Simulation summary

According to dielectric-dependent PBE0, a film of a-SnO₂ on GaN (remark: a learned potential made the glass) has a computed insulator bandgap Eg of 2.89 eV. At the r2SCAN+rVV10 level, a BiI₃/GeSe heterobilayer shows a binding energy Eb of 13.7 meV/Å^2, an interfacial distance of 3.51 Å and an interface dipole (ID) of -0.0454 eV. According to r2SCAN+rVV10, Fm-3m CeO2(110) on P-4m2 InGaP2(112) [zincblende (110)] has a work of separation W_sep of 1.42 J/m^2, a d_min (film–substrate) of 1.89 Å and a dipole-induced potential shift at the interface of -1.88 eV. At the r²SCAN level, Be3Zn on amorphous HfO2 (remark: a learned potential made the glass) shows a vacuum work function of the separated metal slab of 4.09 eV and a work per unit area to separate the interface without relaxation of 3.02 J/m^2. At the HSE06 + spin-orbit coupling level, the CdSe/AlSb heterojunction on GaSb(110) (remark: this method failed a lab check: barrier for electrons) shows an Ec(AlSb) - Ec(CdSe) of 1.28 eV. According to r2SCAN with hybrid band edges, a film of a-TaO₂.₁₄N₀.₂₄ on GaN (remark: a learned potential made the glass) has a valence band offset (barrier for holes) of 0.538 eV. Experimentally, Zn2PN3 (Cmc21) has an optical gap of 3.7 eV (at an unstated temperature, by diffuse reflectance spectroscopy, on a powder). According to HSE06, Zn₂PN₃ (Cmc2₁) has a computed bandgap energy of 4.17 eV. At the r2SCAN+rVV10 level, RuP₂ (101) [Pnnm] covered by BaO₂ (001) [I4/mmm] shows a work of separation W_sep of 1.02 J/m^2, a d_min (film–substrate) of 1.59 Å and a dipole-induced potential shift at the interface of -0.647 eV. At the r2SCAN+rVV10 with HSE06 band edges level, the GaSb (100) [F4̄3m]/YCuO₂ (112̄2) [P6₃/mmc] heterointerface shows an Ev(GaSb) - Ev(YCuO₂) of 2.24 eV and an Ec(GaSb) - Ec(YCuO₂) of -1.07 eV. At the r2SCAN+rVV10 level, C (110) [Fd3̄m] covered by CoGe (100) [C2/m] shows a d_min (film–substrate) of 2.02 Å. At the r2SCAN+rVV10 level, PrOBr (001) [P4/nmm] covered by CoSi₂ (110) [Fm3̄m] (remark: this method failed a lab check: work of separation) shows a work of separation W_sep of 0.283 J/m^2. According to r2SCAN+rVV10, the Ni (001)/rock salt-structured NbN (110) interface has a contact angle θ of 76.5 degrees and a film–substrate separation of 1.96 Å. At the r2SCAN+rVV10 level, SiGe (110) [F4̄3m] covered by FeCo (110) [Pm3̄m] (remark: this method failed a lab check: work of separation) shows a work of separation W_sep of 3.40 J/m^2. According to r²SCAN, the NbTi/a-HfO₂ interface (remark: a learned potential made the glass) has a vacuum work function of the separated metal slab of 3.70 eV and a work per unit area to separate the interface without relaxation of 3.88 J/m^2. According to r2SCAN+rVV10 with HSE06 band edges, the As₂Te₃ (001) [C2/m]/KDyS₂ (101̄1) [R3̄m] heterointerface (remark: 4f levels left out) has an Ev(As₂Te₃) - Ev(KDyS₂) of 1.26 eV and an Ec(As₂Te₃) - Ec(KDyS₂) of -1.24 eV. At the r2SCAN+rVV10 with HSE06 band edges level, the Al (110) [Fm3̄m]/Bi₂TeO₅ (100) [Aem2] contact, fit 2 (remark: this method failed a lab check: a barrier's change between two metals on one substrate) shows a φBn of 0.383 eV and a φBp of 2.70 eV.